How well do first-principles methods describe C8H12B2N4O5 (P21212)?

Volume. Calculations give 8.83 Å³/atom with r2SCAN+rVV10. Measurements give 9.44 Å³/atom (120 K, diffraction).